Calculated properties

Ta2NbN3 [Pmm2] (+1% [010] uniaxial strain) was studied in PET-OMat-S (machine-learned potential), where its volume equals 11.7 Å³/atom.
Within GGA-PBEsol, ZrCd2 [Fd-3m] is found to have a density of states within about 0.2 eV of the Fermi level of 1.346 states/eV per atom, a shear modulus (Hill average) of 46.26 GPa, a Young's modulus (Hill average) of 119.8 GPa, an elastic constant C11 of 156.5 GPa, an elastic constant C12 of 68.00 GPa and an elastic constant C44 of 47.66 GPa.
Cs2PtCl6 [Fm-3m] (+1.5% strain along [001], no Poisson relaxation) was studied in GGA-PBE, where its mean distance to the nearest neighbour equals 2.666 Å, its shortest distance from Pt to its first shell of neighbours equals 2.354 Å and its longest distance from Pt to its first shell of neighbours equals 2.354 Å.
NbMo3N4 [C2/m] (-1% biaxial strain in the (010) plane) was studied in GGA-PBE, where its lattice constant a equals 12.37 Å, its lattice constant b equals 2.900 Å, its lattice constant c equals 9.878 Å, its density equals 8.935 g/cm³, its mean distance to the nearest neighbour equals 2.166 Å and its shortest distance from Mo to its first shell of neighbours equals 2.159 Å.
HTaO3 [R-3c] was studied in GGA-PBEsol, where its formation energy equals -2.13 eV/atom.
Li2InPb [Fm-3m] (+3% isotropic strain within the (001) plane) was studied in GGA-PBE (remark: doubtful: the k-mesh, or the interpolation on it, may be too coarse), where its density of states within about 0.2 eV of the Fermi level equals 0.387 states/eV per atom and its mean Fermi velocity equals 10.13 10⁵ m/s.
ordered Sc0.8Al0.2N [Immm] was studied in PET-MAD-S 1.6 (machine-learned potential), where its volume equals 10.7 Å³/atom.
Experiment gives Na (Im-3m) a volume of 39.49 Å³/atom (293 K, diffraction). Within DFT-LDA, Na [Im-3m] is found to have a volume of 34.8 Å³/atom.
Within DFT-LDA, MoVS2Se2 [P3m1] is found to have a magnetic moment of 0.03 μB/atom.
Al5PAs4 [R3m] was studied in GGA-PBE, where its hole mass (harmonic mean over directions) equals 0.279 m_e.
Within rSCAN, Pb4C3Ge [P-4m2] (at 6 GPa) is found to have a density of states within about 0.2 eV of the Fermi level of 0.183 states/eV per atom.
ordered Sc0.6In0.4N [R-3m] (-0.8% isotropic strain within the (0001) plane) was studied in CHGNet 0.3.0 (machine-learned potential), where its volume equals 12.0 Å³/atom.
Within GGA-PBEsol, Ag3Au3Sb2 [R3m] is found to have a formation energy of 0.11 eV/atom.
TmMn6Ga2Sn4 [P6/mmm] was studied in GGA-PBE, where its volume equals 16.8 Å³/atom.
Within MEAM (force field), MoPt [P-6m2] ((0001) in-plane biaxial strain of -3%, no out-of-plane cell relaxation) (remark: without LO-TO splitting) is found to have a highest zone-center phonon of 363 cm-1.
When unstrained HfO2 (P21/c) is measured, the volume is 11.53 Å³/atom (diffraction). HfO2 [P42/nmc] (-1.2% [001] uniaxial strain) was studied in MACE-MPA-0+D3(BJ) (machine-learned potential), where its volume equals 10.9 Å³/atom.
Within DFT-LDA, CdI2-type HfSe2 (-0.8% [11-20] uniaxial strain) is found to have a volume of 23.1 Å³/atom.
TiVO4 [P-421m] (+1% isotropic strain within the (001) plane) was studied in GGA-PBEsol, where its volume equals 10.1 Å³/atom.
Within GGA-PBEsol, SbAl2PAs2 [I-4m2] (P = 2 GPa) is found to have a computed band gap of 0.00 eV.
Within PET-OMat-S+D3(BJ) (machine-learned potential), WMoS2Se2 [P-6m2] (+1.5% isotropic strain within the (0001) plane) is found to have a lowest optical phonon at the zone centre (negative if imaginary) of 27.15 cm⁻¹.
Mo3Sb2 [R-3m] was studied in MACE-MPA-0 (machine-learned potential), where its shear modulus (Hill average) equals 30.82 GPa, its Young's modulus (Hill average) equals 83.37 GPa, its elastic constant C11 equals 134.4 GPa, its elastic constant C12 equals 70.65 GPa, its elastic constant C13 equals 71.34 GPa and its elastic constant C33 equals 153.6 GPa.
Within r²SCAN, Na2HgF4 [I4/mmm] (P = 2 GPa) is found to have an electron effective mass of 0.63 m_e.
HfZr2SiO8 [P-42m] (P = 7.5 GPa) was studied in GGA-PBE, where its electron effective mass equals 2.16 m_e.
Within PET-OMAD-S (machine-learned potential), K2CuAs [Cmcm] (-2.25% isotropic strain within the (001) plane) is found to have a lowest optical phonon at the zone centre (negative if imaginary) of 49.55 cm⁻¹.
Within MACE-MPA-0 (machine-learned potential), BaGaSnH [P3m1] (in the SrGaSnH lattice) (remark: without LO-TO splitting) is found to have a highest zone-center phonon of 1144 cm-1.
Within MACE-MPA-0 (machine-learned potential), RbLiTe2 [P63/mmc] is found to have a formation energy of -0.72 eV/atom.
Within GGA-PBEsol, TiNbGe2Si2 [C2] (+1% [100] uniaxial strain) is found to have a computed band gap of 0.00 eV.
Within GGA-PBEsol, Y3InAlN5 [Cm] is found to have a computed smallest direct gap of 1.932 eV.
Within LAK, Hf4AgZnAl6 [C2/m] (under +4.5% shear between [010] and [100]) is found to have a computed band gap of 0.00 eV.
WZrS2Te2 [Pm] (in the WMoS2Te2 lattice) was studied in DFT-LDA, where its density of states within about 0.4 eV of the Fermi level equals 0.338 states/eV per atom.
marcasite RuP2 was studied in HSE06@PBE, where its computed smallest direct gap equals 1.701 eV.
TiVGe4 [F222] was studied in PET-OMAD-S (machine-learned potential), where its volume equals 14.9 Å³/atom.